DFT results

Compound & Symmetry & Theory & Calculated band gap [eV] & lab value \\
\hline
Zr$_{2}$NaS$_{3}$Cl$_{3}$ & P31m & GW (G0W0@r²SCAN) & 4.31 & - \\
GaYSe$_{3}$ & Cmc2$_{1}$ & HSE06+D3 & 2.09 & - \\
Bi$_{2}$Rh$_{2}$Rb & I4/mmm & r²SCAN+rVV10 & 0.00 & - \\
Nb$_{2}$MgPb$_{3}$O$_{9}$ & P$\bar{3}$m1 & r²SCAN & 3.11 & Nb2MgPb3O9 (alloy, Pm-3m): band gap = 3.41 eV (spectroscopic ellipsometry) \\